| Crystal | Symmetry | Case | Functional | Remark | Computed E_gap [eV] | observed |
|---|---|---|---|---|---|---|
| trigonal ZnMgO2(11-20) slab | P3m1, #156 | slab thickness = 6.5 Å | HSE06 | - | 3.89 | Mg0.5Zn0.5O (alloy): band gap = 4.5 eV (film, metastable solid solution) |
| NiCoSi2 | - | film, in (010) orientation,, approximately 12 Å thick, indexed in the unit cell of the ordered structure | PBE | - | 0.00 | - |
| wurtzite SiGe | - | - | r²SCAN | - | 0.68 | Si0.5Ge0.5 (alloy, amorphous): optical gap = 1.45 eV (film, hydrogenated a-Si,Ge:H, about 50 at.% Ge, glow discharge, Tauc plot) |
| M'-type TaYO4(010) slab | - | slab thickness = 5.4 Å | HSE06@PBE | - | 6.64 | bulk TaYO4 (P2/c): band gap = 5.1 eV (powder, absorption edge and luminescence excitation) |
| TaMoCN | P-6m2 | (11-20) surface, 4.4 Å film | r²SCAN | - | 0.00 | - |
| tetragonal B2PN | P4/mmm, #123 | - | HSE06 | - | 0.00 | - |
| orthorhombic Pd2Ir(010) slab | Cmmm, #65 | slab thickness = 5.8 Å | PBE | - | 0.00 | - |
| Au2SbAsO8 | C2 | - | PBEsol | - | 1.79 | - |
| orthorhombic AlGaN2(100) slab | Pmn2_1, #31 | slab thickness = 6.3 Å | HSE06@PBE | - | 3.60 | - |
| Nb | Im-3m | (110) surface, 11.5 Å film | SCAN | - | 0.00 | bulk Nb (Im-3m): band gap = 0 eV (a metal, no gap) |
| hexagonal Zn3Mn(0001) slab | P6_3/mmc, #194 | slab thickness = 8.7 Å | AM05 | - | 0.00 | - |
| GeSiCSn | R3m | (11-20) surface, 7.5 Å film | PBEsol | doubtful: the gap is so narrow that the bands may be crossed or inverted | 0.12 | - |
| orthorhombic MoZr2WSe8 | Pmm2, #25 | - | PBE | - | 0.00 | - |
| GaAlPSb | P3m1 | (11-20) surface, 8.2 Å film | PBE | - | 1.17 | - |
| monoclinic Sn2TeSSe2 | P2/m, #10 | - | HSE06 | doubtful: the step to a band edge, which was taken from another method's bands, may not hold here | 0.26 | - |
| monoclinic In2Ni3Sb2(010) slab | Cm, #8 | slab thickness = 4.1 Å | r²SCAN | - | 0.00 | - |
| orthorhombic CdMg4O5 | Immm, #71 | - | PBE | - | 2.35 | - |
| monoclinic WTaSi4(100) slab | C2/m, #12 | slab thickness = 16.0 Å | PBEsol | - | 0.00 | - |
| monoclinic TiZrO4(001) slab | P2/c, #13 | slab thickness = 7.7 Å | vdW-DF-C09 | - | 2.41 | bulk TiZrO4 (alloy, Pbcn): band gap = 3.65 eV (diffuse reflectance at room temperature) |
| β-GaS | - | freestanding sheet, 1L | HSE06@PBE | - | 3.26 | GaS (beta-GaS, hexagonal layered, P63/mmc): band gap = 2.44 eV (few layers, 10.3 nm, spectroscopic imaging ellipsometry) |
| triclinic Ti6ZrHfO16 | P1, #1 | - | revTPSS | doubtful: the cells may differ in a second way, such as a distortion that only some of them made, so their differences needn't come from the stated change | 2.43 | - |
| cubic ScKRb2H6(110) slab | Fm-3m, #225 | slab thickness = 13.0 Å | PBE | - | 2.72 | - |
| monoclinic BiSb3Se2Te4 | Cm, #8 | - | LDA | - | 0.40 | - |
| SiO2 | Cc | - | HSE06@PBE | - | 7.36 | SiO2 (amorphous, fused silica): band gap = 9.0 eV (298 K) |